Crystal	Symmetry	Case	Method	Remark	Result	observed
rutile NbO2	P42/mnm	-	revPBE	-	density of states N(E) averaged over approximately EF ± 0.2 eV 0.540 states/eV per atom	-
Ge3Sn	R3m	+2% biaxial strain in the (11-20) plane, other dimensions held	PBE+D3(BJ)	-	density of states N(E) averaged over approximately EF ± 0.2 eV 0.080 states/eV per atom; strain energy 7.839 meV per atom; ⟨σ∥⟩ (tension positive) 2.254 GPa	-
Ge2IrPd	P21	-	r²SCAN	-	density of states N(E) averaged over approximately EF ± 0.2 eV 0.494 states/eV per atom	-
CoFe2Mn	Pmmm	-2.25% uniaxial strain along [100]	GGA-PBEsol	-	density of states N(E) averaged over approximately EF ± 0.2 eV 0.951 states/eV per atom; average band velocity magnitude at EF 2.548 10⁵ m/s; spin polarization near the Fermi level 52.65 %; highest spin moment of any atom 2.500 μB; strain energy 3.470 meV per atom; longitudinal stress in uniaxial tension (+) or compression (−) -4.663 GPa	-
rock-salt ZrN	Fm-3m	-	LDA	-	density of states N(E) averaged over approximately EF ± 0.2 eV 0.316 states/eV per atom; average band velocity magnitude at EF 10.60 10⁵ m/s; isotropic shear modulus μ (Hill approximation) 172.4 GPa; Hill-averaged Young's modulus 430.7 GPa; C11 631.5 GPa; C12 113.0 GPa	shear modulus = 159 GPa (NaCl type), Young's modulus = 510 GPa (fcc), C11 = 471 GPa (295 K, neutron scattering), C12 = 88 GPa (295 K, neutron scattering)
Mg3BIn	Pm-3m	-	GGA-PBE	-	density of states N(E) averaged over approximately EF ± 0.2 eV 0.420 states/eV per atom	-
C2NbW	R-3m	on the lattice of CrNbC2	r²SCAN	-	density of states N(E) averaged over approximately EF ± 0.2 eV 0.385 states/eV per atom; average band velocity magnitude at EF 7.438 10⁵ m/s	-
CHfNTa	P3m1	on the lattice of TaNbCN	GGA-PBEsol	-	density of states N(E) averaged over approximately EF ± 0.2 eV 0.629 states/eV per atom; average band velocity magnitude at EF 3.343 10⁵ m/s	-
C2NbSi	P3m1	+2% biaxial strain in the (0001) plane, other dimensions held	WC	-	density of states N(E) averaged over approximately EF ± 0.2 eV 0.343 states/eV per atom	-
C3Hf2W2	R-3m	+0.5% uniaxial strain along [0001]	GGA-PBE	-	density of states N(E) averaged over approximately EF ± 0.2 eV 0.483 states/eV per atom; strain energy 0.307 meV per atom; longitudinal stress in uniaxial tension (+) or compression (−) 1.520 GPa	-
La2MnO6V	Fm-3m	-	GGA-PBE	not the ground state	density of states N(E) averaged over approximately EF ± 0.2 eV 0.846 states/eV per atom; spin polarization near the Fermi level 79.91 %; highest spin moment of any atom 3.405 μB	-
Y3TiO6	P-62m	-	SCAN	-	density of states N(E) averaged over approximately EF ± 0.2 eV 0.409 states/eV per atom; spin polarization near the Fermi level 80.23 %; highest spin moment of any atom 0.584 μB	-
Ag	Im-3m	-	LDA	-	density of states N(E) averaged over approximately EF ± 0.2 eV 0.271 states/eV per atom; average band velocity magnitude at EF 13.94 10⁵ m/s	-
CoLa2O4	I4/mmm	-	TPSS	-	density of states N(E) averaged over approximately EF ± 0.2 eV 0.289 states/eV per atom; spin polarization near the Fermi level -69.92 %; highest spin moment of any atom 1.299 μB	CoLa2O4 (phase not stated): ordered moment = 2.9 μB (single crystal, for Co, same in both magnetic phases, not corrected for zero-point reduction, neutron diffraction)
MoN3TiZr	P3m1	-	GGA-PBEsol	-	density of states N(E) averaged over approximately EF ± 0.2 eV 0.485 states/eV per atom	-
Ga2NP	P3m1	-	WC	-	density of states N(E) averaged over approximately EF ± 0.2 eV 0.083 states/eV per atom	-